| formula | space group | case | functional | remark | theoretical electronic band gap [eV] | observed |
|---|---|---|---|---|---|---|
| hexagonal Sr2Zn2GeSn | P-6m2 | - | HSE12s | - | 0.0 | - |
| triclinic Pb4H6Cl10Si4 | P-1 | - | optB86b-vdW | - | 2.3 | - |
| trigonal dimolybdenum boride | P-31m | - | GAM | - | 0.0 | Mo2B (I4/mcm): band gap 0 eV (a metal, no gap) |
| hexagonal xenon | P63/mmc | at 3 GPa | r2SCAN+D3(BJ)-ATM+SOC | - | 6.8 | Xe (Fm-3m) at ambient pressure: band gap 9.28 eV (experimental value quoted from Haensel et al.) |
| A15 triniobium aluminide | Pm-3n | -0.5% uniaxial strain along [001] | HISS | - | 0.0 | unstrained Nb3Al (Pm-3n): band gap 0 eV (a metal, no gap) |
| tetragonal AlInZnTe4 | I-4 | - | HSE06 | - | 1.9 | - |
| triclinic C15Bi2O15W3 | P-1 | at 0.5 GPa | rVV10 | doubtful: the cell isn't fully relaxed | 1.9 | - |
| orthorhombic MoWS4 | Pmma | - | HSE06+D3 | - | 1.5 | MoWS4 (alloy, P63/mmc): band gap 1.4 eV (photoluminescence at ambient conditions) |
| tetragonal ZrHf4N4 | I4/m | - | HSE06 | - | 0.0 | - |
| rhombohedral diantimony tritelluride | R-3m | - | r2SCAN+D3(BJ) | - | 0.0 | Sb2Te3 (rhombohedral, R-3m): band gap 0.3 eV |
| γ-iron disilicide | - | +4.5% shear strain between [110] and [001] | HSE06 | - | 0.0 | unstrained FeSi2 (β, Cmce): band gap 0.86 eV (quasidirect) |
| tetragonal MnPt4Fe5 | P4/mmm | - | HSE06 | - | 0.0 | - |